Simulation summary

formula	symmetry	case	method	remark	result	experimental value
Ga2AlN3 (010) surface	Immm	film thickness 4.2 Å	DFT (LDA)	-	calculated min. direct gap 1.499 eV	Ga2AlN3 (alloy, P63mc): band gap 4.09 eV (film, photoluminescence peak)
ordered Li3Sb0.5As0.5 (10-10) surface	R-3m	film thickness 6.5 Å	DFT (r2SCAN)	-	ionization energy 3.39 eV	-
TaW2MoSe8	Pmm2	neutral Ta-on-W antisite (site 1 of 2), 24-atom cell, from the pure elements	PBE+D3(BJ)	-	formation energy E_f -0.67 eV	-
KNa3Te2O6	P-3	-	DFT (LDA)	doubtful: it includes the strain energy of another functional's geometry	formation enthalpy -1.70 eV/atom	-
CdZn3Se2Te2	Cmm2	-	Stillinger-Weber (force field)	-	GH 28.58 GPa; isotropic Young's modulus in the Voigt–Reuss–Hill (VRH) scheme 74.63 GPa	-
ZrSnTe	P4/nmm	neutral Sn(Zr) defect, 24-atom simulation cell	DFT-PBE	-	average outward displacement of the defect's nearest neighbors 0.077 Å; largest atomic shift in the host crystal 0.138 Å	-
C	C2/m	neutral H(i) defect, 36-atom simulation cell	r²SCAN+rVV10	-	cell spin magnetic moment 1 μB; largest local magnetic moment (spin contribution) 0.371 μB	-
LiZnP	-	slab model of the (110) surface, ≈8 Å thick, Li → Cu substitution at the outermost Li sites	DFT-PBEsol	-	calculated Eg 0.60 eV	-
Sc2GaAlN4	P3m1	neutral N interstitial, 32-atom cell, from the pure elements	DFT-PBEsol	-	formation energy E_f 2.50 eV	-
CrMn3Te4 (10-10) surface	P-3m1	film thickness 10.7 Å	DFT-PBE	not the ground state	magnetic moment 1.91 Bohr magnetons per atom	-
Ga3PAs2	P3m1	N(P) defect (site 1 of 2), substitution level 1/6	PBEsol+D3(BJ)	-	calculated HOMO-LUMO gap 0.000 eV	-
PtBiTe	P213	(001) surface, 6.8 Å film	DFT-PBE	-	ionization energy 4.53 eV	-
Al3InP2AsSb	Pm	-	DFT (r2SCAN)	-	volume 24.4 A^3/atom	-
Ta2O5 (010) surface	Cmmm	film thickness 12.9 Å	DFT (LDA)	-	average nearest-neighbor distance 1.918 Å; height difference between the highest and lowest nuclei in the film 10.94 Å; minimum interatomic distance 1.870 Å	-
MnNiAl (11-20) surface	P63/mmc	film thickness 6.2 Å	DFT-PBE	-	average nearest-neighbor distance 2.444 Å; height difference between the highest and lowest nuclei in the film 4.380 Å; minimum interatomic distance 2.326 Å	-
Si5GeC4	Cm	-	PET-OMAD-S (machine-learned potential)	-	bulk modulus B0 134 GPa	-
TiPtSi2	Pmn21	-	DFT-PBEsol	-	density of electronic states g(E) within roughly 0.2 eV on either side of the Fermi level 0.427 states/eV per atom	-
Hf2ZrC3	Immm	(001) surface, 14.7 Å film	DFT-PBEsol	-	work function Φ 3.69 eV	-
Ga3Te4	I41/amd	Al substituting for Ga (6-fold site), 1 in 12	PET-OMat-S (machine-learned potential)	-	substitution energy E_sub -0.59 eV	-
LaCrGe3	P63/mmc	-	DFT-PBE	-	density of electronic states g(E) within roughly 0.4 eV on either side of the Fermi level 0.359 states/eV per atom; degree of spin polarisation around EF -19.92 %; largest local magnetic moment (spin contribution) 1.483 μB	ordered moment 1.4 μB (hexagonal perovskite, for Cr, 5 K, neutron powder diffraction)
InGaBP3	P3m1	(11-20) surface, 7.5 Å film	DFT (r2SCAN)	-	EA 4.20 eV	-
AgAsO2	C2	(001) surface, 6.3 Å film	WC	-	calculated Eg 2.23 eV	-
wurtzite GaAs (10-10) surface	P63mc	film thickness 3.5 Å	DFT-PBEsol	-	surface energy 0.51 J m-2	GaAs (zinc-blende, F-43m): surface energy 0.86 J/m² ((110) face)
3R-TaS2	R3m	-	DFT (LDA)	-	density of electronic states g(E) within roughly 0.2 eV on either side of the Fermi level 0.725 states/eV per atom; Fermi velocity averaged over the Fermi surface 2.869 10⁵ m/s	-
Zr2TiPtSi4	Pm	(001) biaxial strain ε∥ = -2%, ordered-cell indexing	DFT-PBEsol	-	a-axis length 4.974 Å; b 3.655 Å; c 7.060 Å	-
InCu7O4	C2/m	neutral v(O) defect (3-fold site), 24 atoms per supercell, pure elements as reference	DFT-PBE	-	formation energy E_f 2.28 eV	-
SiC2N4	Pn-3m	Al substituting for C, 1 in 8	DFT-PBE	doubtful: the moment doesn't fit the electron count, so bands are partly filled on this k-mesh	cell spin magnetic moment 0.900 μB; largest local magnetic moment (spin contribution) 0.192 μB	-
strontiofluorite (SrF2)	-	(311) face, film thickness 13.9 Å	hybrid DFT (HSE06)	doubtful: the cell's symmetry or starting geometry may have kept it from a lower structure	ionization energy 8.31 eV	SrF2 (Fm-3m): ionisation energy 10.96 eV (printed as work function, Fermi energy plus half the gap)
ordered Ga0.5Al0.5As	C222	neutral v(As) defect (site 2 of 2), 24 atoms per supercell, pure elements as reference	DFT (LDA)	doubtful: it includes the strain energy of another functional's geometry	formation energy E_f 3.80 eV	-
PbO	P4/nmm	2D sheet, 2-layer-thick film	rVV10	-	cleaving energy 0.46 J m-2	-
La3Y3Nb2O14	C2	-	DFT (r2SCAN)	doubtful: the cell and its end members may not have kept one structure	excess enthalpy over a mechanical mixture of Cmcm La3NbO7 and Cmcm Y3NbO7 4.693 meV per atom	-
HgZn5Te6	Cm	-	SevenNet-0 (machine-learned potential)	-	GH 14.36 GPa; isotropic Young's modulus in the Voigt–Reuss–Hill (VRH) scheme 38.61 GPa; νH 0.344; polycrystalline longitudinal elastic wave velocity vl 3.218 km/s; transverse sound velocity vt of the polycrystalline aggregate 1.567 km/s; elastic-constant Debye temperature TD 167.6 K	-